Calculated properties

[a calculation of Ce³⁺'s light (r2SCAN+U ΔSCF and a learned potential's force constants)] strontium oxyorthosilicate in P4/ncc, no. 130: width of each of Ce³⁺'s two emission bands at 300 K = 289 meV
[a calculation of Ce³⁺'s light (PBEsol ΔSCF and a learned potential's force constants)] Cs2LuYSi2S8 in P21: width of each of Ce³⁺'s two emission bands at 300 K = 226 meV
[a calculation of Ce³⁺'s light (r2SCAN+U ΔSCF and a learned potential's force constants)] Cs2NaGdHF5 in Amm2, no. 38, site: Gd1: width of each of Ce³⁺'s two emission bands at 300 K = 342 meV
[a calculation of Ce³⁺'s light (PBEsol ΔSCF and a learned potential's force constants)] Ca2Gd4Al7Si3O23N in C2, no. 5, site: Gd4: width of each of Ce³⁺'s two emission bands at 300 K = 240 meV